At the rev-vdW-DF2 level, W3ReS8 (space group P-6m2) (+1.5% biaxial strain in the (0001) plane) shows a density of states within about 0.4 eV of the Fermi level of 0.299 states/eV per atom, an energy relative to the unstrained cell of 4.875 meV/atom and a mean in-plane stress, positive in tension of 2.960 GPa. At the GAM level, Hf2Si4Ta3 (space group P2_1/c) shows a density of states within about 0.4 eV of the Fermi level of 0.344 states/eV per atom. According to BLYP, ordered Ge2.5Si2.5C (space group Cm) has a density of states within about 0.4 eV of the Fermi level of 0.114 states/eV per atom. According to AM05, BaO6Ru2Sr (space group P6_3/mmc) (under an applied pressure of 6 GPa) has a density of states within about 0.4 eV of the Fermi level of 0.584 states/eV per atom. At the optB88-vdW level, S4Se4TiZr3 (space group P3m1) (same cell size and shape as TiW3S4Se4) shows a density of states within about 0.4 eV of the Fermi level of 0.507 states/eV per atom. According to GAM, Au2PbSn3 (space group P-4m2) (remark: doubtful: the k-mesh, or the interpolation on it, may be too coarse) has a density of states within about 0.4 eV of the Fermi level of 0.628 states/eV per atom. According to r2SCAN, C10H6F2AuI4N2 (space group P-1) (remark: doubtful: the average over energy may be far from the value at the Fermi level itself, and can even change the other way) has a density of states within about 0.4 eV of the Fermi level of 0.109 states/eV per atom. According to vdW-DF2, TiNbSe2Te2 (space group C2/m) has a density of states within about 0.4 eV of the Fermi level of 0.746 states/eV per atom. At the r²SCAN+rVV10 level, Mo4Ru6CoNi (space group Cm) shows a density of states within about 0.4 eV of the Fermi level of 0.987 states/eV per atom. According to LDA, Zr5Se6Te4 (space group P-3m1) (+0.5% biaxial strain in the (0001) plane) has a density of states within about 0.4 eV of the Fermi level of 0.286 states/eV per atom. At the r2SCAN level, Co3RuSi8 (space group Cmmm) shows a density of states within about 0.4 eV of the Fermi level of 0.382 states/eV per atom. According to r2SCAN, Mn3Si2Te6 (space group P-31c) (remark: not the ground state) has a density of states within about 0.4 eV of the Fermi level of 0.233 states/eV per atom, a spin polarisation near the Fermi level of 32.38 % and a largest spin moment on one atom of 4.309 μB. When it is measured, the ordered moment is 4.2 μB (single crystal, for Mn, 4 K, single-crystal neutron diffraction).